Compound & Symmetry & Case & Functional & Remark & Result & experimental value \\
\hline
MoWO$_4$ & P$\bar{6}$m2 & +2% biaxial strain in the (0001) plane, other dimensions held & HSEsol & - & calculated band gap 0.64 eV & - \\
SiGe & Pm & - & optB86b-vdW & doubtful: it includes the strain energy of another functional's geometry & formation energy 0.02 eV per atom & - \\
Pt$_3$Ti$_3$Ge$_2$Si & P3m1 & +1% biaxial strain in the (0001) plane & DFT-PBE & - & energy relative to the unstrained cell 3.158 meV/atom; mean in-plane stress, positive in tension 2.835 GPa & - \\
BaCaTi2O6 & P4/mmm & +6.75% shear strain between [110] and [001] & CHGNet 0.3.0 (machine-learned potential) & - & energy relative to the unstrained cell 12.20 meV/atom; shear stress 4.819 GPa & - \\
WVO$_5$ & Pmc2$_1$ & - & DFT-PBEsol & - & formation energy -2.18 eV per atom & - \\
CdHgZnTe3 & P3m1 & - & DFT-r2SCAN & - & hole mass (harmonic mean over directions) 0.152 m_e & - \\
SnZrPb$_2$O$_6$ & Amm2 & -1% biaxial strain in the (100) plane & DFT (LDA) & - & electron effective mass 0.45 electron masses & - \\
NiPtFe$_2$ & Cmmm & - & DFT-PBEsol & - & magnetic moment 1.59 μB per atom & - \\
Rb3KCr2F12 & P-4m2 & - & DFT-r2SCAN & - & largest spin moment on one atom 1.950 μB & - \\
CuY$_2$NaS$_4$ & Cmcm & +1.5% uniaxial strain along [001] & DFT-PBE & - & calculated band gap 0.90 eV & - \\
AlTiBi$_2$O$_6$ & P4/mmm & at 6 GPa & DFT-PBE & - & volume 11.4 Å³ per atom & - \\
MnFe3Pd2Co2 & P4mm & - & PET-OMat-S (machine-learned potential) & - & elastic constant C44 99.14 GPa; Poisson's ratio (Hill average) 0.317; longitudinal speed of sound in a polycrystal 5.338 km/s; transverse speed of sound in a polycrystal 2.763 km/s; elastic Debye temperature 392.6 K & - \\
VTa$_3$O$_{10}$ & Pm & - & PET-MAD-S 1.6 (machine-learned potential) & - & volume 13.4 Å³ per atom & - \\
LaMg$_4$NaP$_4$ & P2/m & - & PBEsol+D3(BJ) & - & hole mass (harmonic mean over directions) 0.358 m_e & - \\
HfCdCu$_2$O$_4$ & P4mm & - & rVV10 & - & volume 12.8 Å³ per atom & - \\
NaCl-type AlAs & - & - & PET-MAD-S 1.6 (machine-learned potential) & - & longitudinal speed of sound in a polycrystal 5.781 km/s; transverse speed of sound in a polycrystal 3.308 km/s; elastic Debye temperature 415.1 K & AlAs (F-43m): longitudinal speed of sound 5.7 km/s (approximate, derived from GaAs/AlAs superlattice line frequencies with elastic model, along growth axis, Raman folded acoustic phonons), Debye temperature 416 K (single crystal) \\
HgK$_2$O$_2$ & I4/mmm & - & HSE06@PBE & - & calculated smallest direct gap 3.792 eV & - \\
Bi$_2$ZnBa$_2$ & Ibam & +3% biaxial strain in the (010) plane, other dimensions held & DFT-PBE & - & energy relative to the unstrained cell 13.54 meV/atom; mean in-plane stress, positive in tension 1.732 GPa & - \\
Al$_3$AuLa & I4mm & - & DFT-PBE & - & lattice constant a 4.383 Å; lattice constant c 10.97 Å; density 6.565 g/cm³; mean distance to the nearest neighbour 2.690 Å & a = 4.366 Å (295 K) \\
Cu3Au-type Ni$_3$Pt & - & on the lattice of PtCu3 & DFT-PBEsol & - & density of states within about 0.2 eV of the Fermi level 1.687 states/eV per atom; mean Fermi velocity 2.464 10⁵ m/s; spin polarisation near the Fermi level -67.62 %; shear modulus (Hill average) 85.05 GPa; Young's modulus (Hill average) 219.8 GPa; elastic constant C11 251.1 GPa & - \\
Sn$_2$ZnCuO$_6$ & R3 & at 4 GPa & DFT-HSE06 & - & magnetic moment 0.10 μB per atom & - \\
Ti$_2$CN & Pmm2 & - & DFT-PBEsol & - & density 5.252 g/cm³; mean distance to the nearest neighbour 2.116 Å; lattice constant a 3.008 Å; lattice constant b 4.253 Å; lattice constant c 9.029 Å & - \\
Ge$_5$SiN$_8$ & F$\bar{4}$3m & - & GLLB-SC & - & calculated smallest direct gap 3.773 eV & - \\
PbZrSr$_2$O$_6$ & P4/mmm & - & MACE-MPA-0 (machine-learned potential) & without LO-TO splitting & highest zone-center phonon 701 cm⁻¹ & - \\
SrO & P63/mmc & started as wurtzite & DFT-PBEsol & - & volume 19.9 Å³ per atom & SrO (Fm-3m): volume 14.99 Å³/atom (diffraction) \\
Mg₃SSeTe & #156 & under an applied pressure of 0.5 GPa & WC & - & hole mass (harmonic mean over directions) 0.462 m_e & - \\
Hg$_4$CdS$_5$ & Imm2 & - & DFT-PBEsol & without LO-TO splitting & highest zone-center phonon 280 cm⁻¹ & - \\
FeRh3Pb5 & Fmmm & - & DFT-PBE & - & volume 21.7 Å³ per atom & - \\
Ga5AlP6 & P3m1 & -0.5% uniaxial strain along [1-100] & MACE-MPA-0 (machine-learned potential) & - & energy relative to the unstrained cell 0.184 meV/atom; uniaxial stress, positive in tension -0.557 GPa & - \\
Mn$_8$Zr$_3$Si & P3m1 & +1.2% uniaxial strain along [0001] & DFT-PBEsol & - & volume 13.1 Å³ per atom & - \\
CrO$_3$ & Ama2 & +0.75% uniaxial strain along [001] & PBE+D3(BJ) & - & energy relative to the unstrained cell -0.028 meV/atom; uniaxial stress, positive in tension 0.139 GPa & - \\
Zr$_3$Hf$_2$O$_{10}$ & I4/mmm & - & MACE-MPA-0 (machine-learned potential) & - & lowest optical phonon at the zone centre (negative if imaginary) 54.02 cm⁻¹ & - \\